Computed values

[DFT (LDA)] ZrNi4As2 (P42/mnm), (001) surface, 5.6 Å film: WF = 4.66 eV
[HSE06+D3(BJ)] indium sulfide (In2S3) (#167): theoretical bandgap energy = 1.58 eV; vs measured: In2S3 (I41/amd): band gap 2.12 eV (powder, optical characterisation)